Calculated properties

At the PET-OMAD-S+D3(BJ) (machine-learned potential) level, NaHSe in P4mm shows a volume of 22.1 Å³/atom.
At the r2SCAN meta-GGA level, BaPb2Hf3O9 in Cmmm shows a formation energy from the elements of -3.14 eV/atom.
According to r2SCAN meta-GGA, orthorhombic Sc2GeSe in Pmmn, No. 59 has a theoretical energy band gap of 0.00 eV.
At the DFT (PBEsol) level, monoclinic Mg-Sc-Co compound Mg3Sc2Co2 in C2/m, No. 12 (-2.4% uniaxial strain along [001]) shows a volume of 17.9 Å³/atom.
At the r²SCAN+D3(BJ) level, orthorhombic C7BrF4N in Pna21, No. 33 (at 1 GPa) shows a volume of 13.0 Å³/atom. When C7BrF4N (Pna21) at ambient pressure is measured, the volume is 14.34 Å³/atom (180 K, diffraction).
At the r2SCAN meta-GGA level, monoclinic molybdenum trioxide (MoO3) in Cc, No. 9 (remark: doubtful: two programs disagree under PBEsol) shows a theoretical lowest direct band-gap energy E_dir of 2.571 eV. As measured, MoO3 (orthorhombic alpha-MoO3, Pnma) has a smallest direct gap of 3.2 eV (nanostructure, diffuse reflectance spectroscopy).
At the DFT (PBEsol) level, rhombohedral CaSnC2O6 in R-3, No. 148 (+1.5% biaxial strain in the (0001) plane) shows a direction-averaged hole mass mh (harmonic mean) of 2.366 m_e, a strain-induced change in total energy of 1.849 meV per atom and a mean in-plane stress σ∥ (positive = tensile) of 1.573 GPa.
According to PET-OMAD-S (machine-learned potential), tetragonal BaRu2GeP in I4mm, No. 107 (remark: without LO-TO splitting) has a maximum zone-center phonon frequency (no LO-TO splitting) of 367 1/cm.
According to HSE06 hybrid DFT, rhombohedral lanthanum yttrium antimonide (La5Y3Sb8) in R-3m, No. 166 (+0.75% biaxial strain in the (0001) plane) has a strain-induced change in total energy of 1.028 meV per atom and a mean in-plane stress σ∥ (positive = tensile) of 0.709 GPa.
According to HSE06+D3(BJ), monoclinic InSb3S2Se2Te2 in Cm, No. 8 (on the lattice of BiSb3S2Se2Te2) has a theoretical lowest direct band-gap energy E_dir of 0.662 eV.
According to DFT-LDA, tetragonal cobalt iron silicide (Co2FeSi) in P42/mmc, No. 131 has an average DOS within approximately ±0.4 eV of the Fermi level of 0.890 states/eV per atom, a spin polarization near EF of -49.74 % and a max. atomic spin moment ms of 2.655 μ_B. As measured, Co2FeSi (L2_1 full Heusler, Fm-3m) has an ordered moment of 2.6 μB (for Fe, 300 K, XMCD at L2).
At the DFT (PBEsol) level, cubic Li-Cd-Tl compound Li2CdTl in F-43m, No. 216 shows a volume of 19.1 Å³/atom.
At the rSCAN level, BaAu2GeS2Se2 in P21212 (remark: doubtful: it includes the strain energy of another functional's geometry) shows a formation energy from the elements of -0.83 eV/atom.
At the DFT (PBEsol) level, SrBaNb2O6 in P4/mmm shows a formation energy from the elements of -3.00 eV/atom.
According to DSH, triclinic C23H12F3NO6Se4 in P-1, No. 2 has a theoretical energy band gap of 2.88 eV.
According to HISS, Pt2Mo-type VNi2 in Immm (+3.6% biaxial strain in the (001) plane) has an average DOS within approximately ±0.2 eV of the Fermi level of 0.578 states/eV per atom, a mean Fermi velocity ⟨vF⟩ of 5.230 10⁵ m/s, a strain-induced change in total energy of 35.90 meV per atom and a mean in-plane stress σ∥ (positive = tensile) of 14.01 GPa.
According to OFR2, monoclinic Tl-Cd-Bi compound Tl3CdBi in P21/m, No. 11 has a volume of 28.3 Å³/atom.
According to r2SCAN meta-GGA, orthorhombic Ti-Ni-Al compound TiNiAl4 in F222, No. 22 has a unit cell dimension a of 4.864 angstrom, a cell length b of 8.122 angstrom, a c-axis length of 8.985 angstrom, a mass per unit volume of 4.014 g/cc and an average nearest-neighbor distance ⟨dNN⟩ of 2.635 angstrom.
At the DFT (PBEsol) level, tetragonal Ba2In2P2O in I4/mmm, No. 139 shows a volume of 24.3 Å³/atom.
According to DFT (PBEsol), tetragonal Pt-Cu-Al compound PtCu2Al in P4/mmm, No. 123 has a formation energy from the elements of -0.48 eV/atom.
According to HSE06 hybrid DFT, orthorhombic gallium aluminum oxide (GaAlO3) in Cmcm, No. 63 has a theoretical energy band gap of 4.59 eV. Measurements on GaAlO3 (alloy, R-3c) find a band gap of 6.45 eV (film, XPS energy-loss onset).
According to r2SCAN meta-GGA, CaIrO3-type alumina (at 1.5 GPa) has a conduction-band effective mass of 0.38 m_e.
At the rVV10 level, trigonal ordered MoVS1.5Te2.5 in P3m1, No. 156 shows a volume of 23.1 Å³/atom.
At the r²SCAN+SOC level, LiMgLa2Ru2Si4 in C222 (+3% biaxial strain in the (001) plane) shows an average DOS within approximately ±0.2 eV of the Fermi level of 0.732 states/eV per atom, a strain-induced change in total energy of 17.63 meV per atom and a mean in-plane stress σ∥ (positive = tensile) of 4.790 GPa.
At the PBEsol+SOC level, tetragonal Fe-Pd compound FePd7 in I4/mmm, No. 139 shows a net magnetic moment μ of 0.65 μ_B/atom.
At the r2SCAN meta-GGA level, monoclinic ordered Hf0.5Ti0.5TaO4 in P2/m, No. 10 (at 5 GPa) shows a unit cell dimension a of 4.755 angstrom, a cell length b of 3.080 angstrom, a c-axis length of 9.452 angstrom, a mass per unit volume of 8.594 g/cc, an average nearest-neighbor distance ⟨dNN⟩ of 1.996 angstrom and a shortest bond length from Hf to its first coordination sphere of 2.047 angstrom.
According to rev-vdW-DF2, rhombohedral calcium lead bromide (CaPb2Br6) in R-3m, No. 166 (remark: doubtful: it includes the strain energy of another functional's geometry) has a formation energy from the elements of -1.53 eV/atom.
At the DFT (PBEsol) level, triclinic ordered BeGe0.5Si0.5As2 in P1, No. 1 shows an average DOS within approximately ±0.4 eV of the Fermi level of 0.043 states/eV per atom and a relative energy vs. I-4 ordering of 30.32 meV per atom.
At the MACE-MPA-0 (machine-learned potential) level, trigonal calcium tantalum titanium oxide (Ca3TaTi2O9) in P-3m1, No. 164 (remark: without LO-TO splitting) shows a maximum zone-center phonon frequency (no LO-TO splitting) of 793 1/cm.
According to mBEEF, trigonal BaFeTeO6 in P312, No. 149 has a volume of 14.6 Å³/atom.
At the DFT (PBEsol) level, monoclinic magnesium chromium fluoride (MgCrF5) in C2/c, No. 15 (spins 90° spiral) shows a net magnetic moment μ of 0.00 μ_B/atom.
According to r2SCAN meta-GGA, Mo3CAs in Cmcm (+1% biaxial strain in the (001) plane) has an average DOS within approximately ±0.2 eV of the Fermi level of 0.737 states/eV per atom, a strain-induced change in total energy of 2.711 meV per atom and a mean in-plane stress σ∥ (positive = tensile) of 3.071 GPa.